First-principles data

crystal  space group  system  theory  remark  result  experiment
MgCuO2  Cmme, #67  uniaxial strain ∥ [010]: +3%  SevenNet-0 (machine-learned potential)  -  volume 9.8 A^3/atom  -
barium monoferrite (BaFe$_{2}$S$_{4}$)  I4/m, tetragonal  -  GGA-PBEsol  -  total magnetic moment per atom 0.00 μB/atom  -
Nd$_{2}$AuZnSi$_{2}$  P$\bar{6}$m2, hexagonal  under an applied pressure of 6 GPa  PBEsol+U  -  DOS within ~0.2 eV of E$_{F}$ 0.613 states/eV per atom; spin polarisation of the electronic states near the Fermi level 10.32 %; maximum site-projected spin moment 2.944 μ_B  -
Hf$_{2}$N  R$\bar{3}$m, rhombohedral  -  SevenNet-0 (machine-learned potential)  -  ΔE$_{f}$ -1.35 eV/atom  -
Ti3ReNi2  P4/mmm  -  GGA-PBEsol  without LO-TO splitting  highest phonon wavenumber at q = 0 (without LO–TO splitting) 306 cm-1  -
SrVNO$_{2}$  P4mm, tetragonal  -  DD-RSH-CAM  -  calculated band gap E$_{g}$ 3.44 eV  -
Sr$_{2}$Au$_{2}$MgO$_{2}$Se$_{2}$  I4/mmm, tetragonal  -  GGA-PBEsol  -  Voigt–Reuss–Hill shear modulus 35.58 GPa; VRH Young's modulus 93.08 GPa; elastic modulus C$_{11}$ 143.0 GPa; elastic modulus C$_{12}$ 79.23 GPa; elastic modulus C$_{13}$ 53.26 GPa; elastic modulus C$_{33}$ 96.10 GPa  -
Mo$_{2}$W$_{2}$Se$_{7}$S  Cm, monoclinic  [001] axis strained uniaxially by -1.5%  PET-MAD-S 1.6+D3(BJ) (machine-learned potential)  -  energy difference ΔE with respect to the unstrained lattice 2.490 meV per atom; longitudinal stress in uniaxial tension (+) or compression (−) -2.645 GPa  -
BSi$_{2}$Sb  I$\bar{4}$2d, tetragonal  -  PET-OMAD-S (machine-learned potential)  -  volume 18.2 A^3/atom  -
CrCu$_{8}$  I4/mmm, tetragonal  -  r²SCAN  -  ΔE$_{f}$ 0.07 eV/atom  -
MgHf$_{3}$C  Pm$\bar{3}$m, cubic  -  LDA  -  ν (Hill average) 0.223; aggregate compressional wave velocity V$_{P}$ 5.141 km s⁻¹; speed of sound (shear waves, polycrystal) 3.069 km s⁻¹; Debye temperature from elastic constants 388.0 K  -
ZnGeO$_{3}$  Amm2, orthorhombic  [010] axis strained uniaxially by +3%  HSE  -  calculated E$_{g}$^dir 3.285 eV  -
Ga4Al2P3As3  P-4m2  +1.5% uniaxial strain along [100]  HSE  -  calculated band gap E$_{g}$ 1.92 eV  -
Nb$_{3}$CuAu$_{2}$Zn$_{6}$  Cmmm, orthorhombic  -  HISS+SOC  -  calculated band gap E$_{g}$ 0.00 eV  -
sphalerite (ZnS)  -  (111) plane strained biaxially by -1%  r²SCAN  -  volume 19.3 A^3/atom  unstrained ZnS (F-43m): volume 19.09 Å³/atom (diffraction)
Ni$_{2}$SiO$_{4}$ spinel  -  (111) plane strained biaxially by +1.5%  r2SCAN0  -  maximum site-projected spin moment 1.760 μ_B  unstrained Ni2SiO4 (Pnma): ordered moment 2.08 μB (for Ni, 2 K, neutron powder diffraction)
SrCaY2Au4Zn4  C2/m  -  GGA-PBEsol  -  volume 21.6 A^3/atom  -
Sc4PSe3  Pm-3m  -2% biaxial strain in the (111) plane  r²SCAN  -  lattice parameter a 5.381 Å; density 4.776 g/cc; nearest-neighbor distance averaged over all atoms 2.691 Å; min. Se–1NN distance 2.691 Å; longest Se bond length in the first coordination shell 2.691 Å; out-of-plane strain ε$_{⊥}$ for the (111) orientation 1.882 %  -
LaScGe2  Amm2  -  MACE-MPA-0 (machine-learned potential)  -  compression modulus 70 GPa  -
SiSb$_{2}$Se$_{4}$  R$\bar{3}$m, rhombohedral  same cell size and shape as SiSb$_{2}$Te$_{4}$  r2SCAN+rVV10  -  nearest-neighbor distance averaged over all atoms 2.841 Å; d$_{avg}$ (Se site to first-shell neighbours) 2.916 Å  -
MgCaNi$_{2}$P$_{2}$  P$\bar{3}$m1, trigonal  -  GGA-PBEsol  -  ΔE$_{f}$ -0.79 eV/atom  -
fergusonite LaNbO4  C2/c  +1.6% uniaxial strain along [001]  r²SCAN  -  energy difference ΔE with respect to the unstrained lattice 0.372 meV per atom; longitudinal stress in uniaxial tension (+) or compression (−) 0.324 GPa  -
SrGa$_{2}$B$_{2}$O$_{7}$  R32, rhombohedral  -  MACE-MPA-0 (machine-learned potential)  -  ΔE$_{f}$ -2.51 eV/atom  -
Cu2GaBSe4  I-4  -  HSE  -  volume 19.5 A^3/atom  -
ordered AlP$_{0.5}$Sb$_{0.5}$  Pmc2$_{1}$, orthorhombic  [001] axis strained uniaxially by +2.4%  GGA-PBEsol  -  calculated E$_{g}$^dir 0.783 eV  -
PbHgZn$_{2}$S$_{4}$  R3m, rhombohedral  -  HSE  -  volume 24.7 A^3/atom  -
Mn$_{2}$CoIn  P4mm, tetragonal  -  GGA-PBEsol  doubtful  total magnetic moment per atom 0.49 μB/atom  Mn2CoIn (F-43m): saturation moment per atom 0.475 μB (polycrystal, 5 K, SQUID)
HfZrTi$_{2}$P$_{2}$  I4mm, tetragonal  -  GGA-PBEsol  -  compression modulus 167 GPa  -
Rb2Sb2STe3  P1  -  PET-MAD-S 1.6 (machine-learned potential)  -  compression modulus 10 GPa  -
Ti$_{3}$Ni  P4/mmm, tetragonal  -  GGA-PBEsol  -  lowest zone-center optical phonon frequency (negative if imaginary) 156.1 cm-1  -
TaAlSi  P3$_{2}$12, trigonal  -  LDA  -  DOS within ~0.2 eV of E$_{F}$ 0.467 states/eV per atom  -
LiTa$_{2}$NbO$_{8}$  C2, monoclinic  -  r²SCAN  -  hole effective mass (harmonic mean over directions) 1.872 m₀; highest phonon frequency at q = 0 for the cell used in the calculation 909.1 cm-1; E$_{mix}$ (ref. LiTa$_{3}$O$_{8}$ and LiNb$_{3}$O$_{8}$, both C2/c) -2.464 meV per atom  -